Simulation summary

* half-Heusler HfNiSi: DFT (PBEsol) harmonic mean of the directional hole effective masses 0.711 m_e, arithmetic mean of the Voigt and Reuss shear moduli 94.04 GPa, Young's modulus (Voigt–Reuss–Hill average) 237.7 GPa, elastic stiffness coefficient c11 294.1 GPa, elastic stiffness coefficient c12 104.8 GPa
* CoPt [Pmma]: DFT (PBEsol) lowest zone-centre optic mode frequency (negative when imaginary) 74.66 cm⁻¹
* ordered NiSe0.5Te0.5 [No. 164]: PW91 formation enthalpy -0.06 eV per atom
* AsBiI2Pb [No. 187]: rVV10 density ρ 5.468 g/cm3, mean nearest-neighbor separation 3.122 Å, a-axis lattice constant 4.731 Å, c-axis lattice parameter 11.67 Å, Bi-site bond length averaged over the 3 nearest neighbours 2.731 Å
* NbSSe7W3 [No. 156], [1-100] axis strained uniaxially by +2%: PBE+D3(BJ) (remark: doubtful) density of states N(E) averaged over approximately EF ± 0.4 eV 0.214 states/eV per atom
* Al3Fe [No. 221]: DFT (PBE) (remark: doubtful) a-axis lattice constant 3.802 Å, density ρ 4.132 g/cm3, mean nearest-neighbor separation 2.689 Å [experimental value: Al3Fe (C2/m): density = 3.896 g/cm³]
* CsF9K2Mn2 [No. 190]: PBE+U largest local magnetic moment (spin contribution) 3.960 μ_B
* BST 50/50 (BaSrTi2O6) [No. 38], [001] axis strained uniaxially by -0.75%: DFT (PBE) calculated direct gap Eg,dir 2.165 eV [experimental value: BaSrTi2O6 (alloy, Pm-3m): smallest direct gap = 3.96 eV (film, optical transmittance)]
* CdHgMg2Se4 [No. 25], shear strain of +1.5% between the [010] and [100] directions: DFT (PBE) mean nearest-neighbor separation 2.623 Å, minimum distance from Cd to its nearest neighbors 2.679 Å, largest Cd–ligand distance in the first coordination shell 2.679 Å
* Co2Cs4K2O5 [No. 12]: PBE+U magnetic moment 0.00 μB/atom
* ordered Ta0.5Nb0.5C [No. 166], +3% (0001) biaxial strain, out-of-plane dimension fixed: PET-MAD-S 1.6 (machine-learned potential) strain-induced change in total energy 31.61 meV per atom, ⟨σ∥⟩ (tension positive) 15.34 GPa
* FeNb2NiS2 [No. 6]: DFT (PBE) (remark: doubtful) density of states N(E) averaged over approximately EF ± 0.2 eV 0.208 states/eV per atom